Calculated properties

With PET-OMat-S (machine-learned potential), we obtain for LuRh<sub>2</sub> Laves phase a volume of 17 Å³ per atom. Experiment gives LuRh2 (Fd-3m) a volume of 16.99 Å³/atom (diffraction).